Simulation summary

compound	space group	system	functional	remark	electron affinity [eV]	expt.
GeSi5	P3m1	(11-20) surface plane, 3.9 Å layer with hydrogen surface passivation	HSEsol	-	2.77	-
O5Ta2	Pmmn	(010) surface plane, 19.5 Å thin film	PBE	-	4.59	O5Ta2 (phase not stated): electron affinity 3.2 eV
CsI2Rb	R-3m	(11-20) surface plane, 5.4 Å thin film	PBE	-	1.70	-
orthorhombic SbZn	Pbca	(001) surface plane, 12.3 Å thin film	HSE06@PBE	-	4.16	-
wurtzite InSb	-	(11-20) surface plane, 9.2 Å thin film	r²SCAN	-	3.70	InSb (zincblende, F-43m): electron affinity 4.69 eV (300 K)
Cl2N2TiZr	P2/m	sheet, layer count 1	PBE+D3(BJ)	-	5.47	-
S2Zr	Pca21	(100) surface plane, 12.8 Å thin film	r²SCAN	-	2.95	-
AsSZn	Pnma	(010) surface plane, 7.4 Å thin film	LDA	-	4.46	-
InN6Sc5	Cmmm	(010) surface plane, 6.8 Å thin film	PBE	-	2.99	-
tetragonal HfO2	-	(100) surface plane, 7.2 Å thin film	PBEsol	-	2.23	HfO2 (phase not stated): electron affinity 2.7 eV
WMoSe4	Pmmn	sheet, 1 layer	PBE0@PBE	-	3.02	-
rhombohedral Bi2Se3	-	sheet, layer count 1	r²SCAN+D4	-	4.92	-
AlAsInP	R3m	(11-20) surface plane, 4.1 Å thin film	PBEsol	-	3.73	-
monoclinic GaAlO3	C2/m	(001) surface, 22.0 Å film	HSE06@PBE	-	4.66	-
Ga2LiNaTe4	I-4	(100) surface plane, 16.9 Å thin film	r²SCAN	-	3.78	-
HgMgSeTe	P3m1	(11-20) surface plane, 4.4 Å thin film	PBEsol	-	3.76	-
H2O2Zn	-	neutral H vacancy in a sheet, 35-atom simulation cell	HSE06@PBE	doubtful	3.56	-
GeSn	F-43m	(110) surface plane, 11.0 Å layer with hydrogen surface passivation	AM05	-	3.98	-
beta-BiKS2	-	(11-20) surface plane, 4.2 Å thin film	PBE	-	2.18	-
KNaTe	Pnma	(001) surface plane, 4.7 Å thin film	PBE+D4	-	1.31	-
GaInP2	P3m1	(11-20) surface plane, 4.0 Å thin film	HSE06@PBE	-	3.51	-
ilmenite-type MgO3Ti	-	(0001) surface plane, 9.2 Å thin film	PBEsol	-	2.30	-
GaIn3P4	Cm	(010) surface plane, 6.1 Å thin film	HSE06@PBE	-	4.07	-
MgZnCl4	-	sheet	LDA	-	3.24	-
FPPbZn	P4/nmm	(100) surface plane, 7.9 Å thin film	PBEsol	-	3.55	-
AlGaPSb	P3m1	(11-20) surface plane, 6.2 Å thin film	HSE06	-	4.36	-
chalcopyrite As2CdGe	-	(110) surface plane, 12.6 Å thin film	r²SCAN	-	4.37	-
MoS4W	C2/m	sheet, layer count 1	r²SCAN	-	4.11	-
orthorhombic CdP2	-	(010) surface plane, 8.2 Å thin film	r²SCAN	-	4.11	-
AsKSn	P63mc	(10-10) surface plane, 7.1 Å thin film	rev-vdW-DF2	-	2.81	-
wurtzite MgSe	P63mc	(11-20) surface plane, 8.4 Å thin film	r²SCAN	-	3.14	-
β-Ga2O3	C2/m	(100) surface, 11.9 Å film	PBEsol	-	4.88	electron affinity 4 eV (single crystal, (100) face, photoemission spectroscopy)